Compound, Space group, System, Theory, Remark, Result, experiment
Zr4InCdC2, P-6m2, -, LAK, -, DOS near EF (about ±0.2 eV) 0.454 states/eV per atom, -
ZnHg2S2Se, Cmc21, -, Stillinger-Weber (force field), -, lowest zone-center optical phonon frequency (negative if imaginary) 59.28 1/cm, -
CoPtCu5, R3m, -2.4% biaxial strain in the (0001) plane, DFT (PBEsol), -, magnetic moment 0.21 μB/atom, -
V2TiSi2C5, P3m1, -, MS1, -, theoretical band gap 0.00 eV, -
YPt2B2, Fddd, -, MACE-MPA-0 (machine-learned potential), doubtful: it relaxed to a cell whose proportions differ from the given one's by over 8%, enthalpy of formation -0.63 eV atom⁻¹, -
Ti3Ir2NiPb2Si, Amm2, -, DFT-LDA, -, theoretical band gap 0.00 eV, -
Ta3Nb4, I4/mmm, -, MACE-MPA-0 (machine-learned potential), -, bulk modulus 172 GPa, -
Ga2AlNSb2, P3m1, -, DFT (r2SCAN), -, DOS near EF (about ±0.4 eV) 0.192 states/eV per atom, -
MgCu2I4, I-42m, -, DFT (PBEsol), without LO-TO splitting, maximum zone-center phonon frequency (no LO-TO splitting) 251 1/cm, -
ThCuPO, P4/nmm, (110) in-plane biaxial strain of -1%, DFT (r2SCAN), -, power reflection coefficient at 589 nm 41.54 %; RI at 589 nm 4.279; optical extinction coefficient at a wavelength of 589 nm 1.189; RI at 193 nm 2.485; optical extinction coefficient at a wavelength of 193 nm 1.694, -
C4H5ClN2O4, P21/c, at 3 GPa, DFT-LDA, -, effective mass of electrons 2.87 m₀, -
FeS, P63/mmc, -, vdW-DF2, -, average volume per atom 13.7 A^3/atom, FeS (P-62c): volume = 15.10 Å³/atom (diffraction)
C6H12N3OP, R3m, -, DFT-LDA, doubtful: it includes the strain energy of another functional's geometry, enthalpy of formation -0.30 eV atom⁻¹, -
ordered SnSe0.75Te0.25, -, "nanosheet, isotropic in-plane strain of +2.25%", hybrid DFT (HSE06), -, E_vac − E_VBM 4.92 eV, -
Pd5Ag2Cu2Sn3, Imm2, uniaxial [001] strain of +1.2%, DFT (r2SCAN), -, a-axis lattice constant 3.980 Å; lattice parameter b 11.87 Å; c-axis length 8.300 Å; density ρ 10.42 g/cc; mean nearest-neighbour (NN) spacing 2.724 Å; shortest bond length from Ag to its first coordination sphere 2.748 Å, -
ZrPd6Ga, Cmmm, Cmmm-ordered, DFT (PBEsol), doubtful: it relaxed to a cell whose proportions differ from the given one's by over 8%, theoretical band gap 0.00 eV, -
K2TaAlO6, I4/mmm, -, DFT (r2SCAN), -, DOS near EF (about ±0.4 eV) 0.669 states/eV per atom, -
W5Co, Cmmm, -0.75% uniaxial strain along [100], PET-OMat-S (machine-learned potential), -, E_strain 0.760 meV/atom; uniaxial normal stress (compression negative) -2.081 GPa, -
ZrTa2S2Se4, P3m1, -, r2SCAN+D3(BJ), -, enthalpy of formation -1.15 eV atom⁻¹, -
GdSc2ZnN, P4/mmm, -, HISS, -, DOS near EF (about ±0.2 eV) 0.348 states/eV per atom; DOS spin polarization near EF -24.19 %; polycrystalline shear modulus in the Voigt-Reuss-Hill approximation 75.79 GPa; VRH Young's modulus 182.8 GPa; elastic stiffness constant C11 186.8 GPa; elastic stiffness constant C12 86.25 GPa, -
Co3Si, P63/mmc, +1% uniaxial strain along [0001], WC, -, DOS near EF (about ±0.2 eV) 1.107 states/eV per atom, -
TiPdNi4, F-43m, "uniaxially strained by +2.4% along [001], zero transverse strain", DFT (r2SCAN), -, theoretical band gap 0.00 eV, -
Zr2VS4Se2, P3m1, -, r2SCAN+D3(BJ), -, average volume per atom 22.5 A^3/atom, -
Ti6RuRh, I4/mmm, -, hybrid DFT (HSE06), -, lowest zone-center optical phonon frequency (negative if imaginary) 167.0 1/cm, -
Lu4CO3, Cmmm, (001) in-plane biaxial strain of -4.5%, r2SCAN-L, -, theoretical band gap 0.00 eV, -
TaW3S5Te3, P3m1, -, rev-vdW-DF2, -, enthalpy of formation -0.63 eV atom⁻¹, -
La2TiZnAs2O2, P-4m2, uniaxial [100] strain of -1.5%, PET-MAD-S 1.6 (machine-learned potential), -, average volume per atom 19.0 A^3/atom, -
D03-ordered Fe3Al, -, uniaxial [111] strain of -1.2%, MEAM (force field), -, E_strain 1.440 meV/atom; uniaxial normal stress (compression negative) -3.267 GPa, -
Sn3PtS3Se5, P3m1, -, HSEsol, -, theoretical direct band gap 1.533 eV, -
Ti2Ir6B, Fm-3m, -, BEEF-vdW, -, DOS near EF (about ±0.2 eV) 0.391 states/eV per atom, -
MnCoPd2Ni2, P2/m, uniaxial [010] strain of -1.5%, hybrid DFT (HSE06), doubtful: the cell isn't fully relaxed, magnetic moment 1.51 μB/atom, -
L12 PdCu3, -, -, PET-MAD-S 1.6 (machine-learned potential), -, polycrystalline shear modulus in the Voigt-Reuss-Hill approximation 54.51 GPa; VRH Young's modulus 144.4 GPa; elastic stiffness constant C11 177.2 GPa; elastic stiffness constant C12 117.1 GPa; elastic stiffness constant C44 81.11 GPa; Poisson's ratio (Voigt–Reuss–Hill average) 0.325, -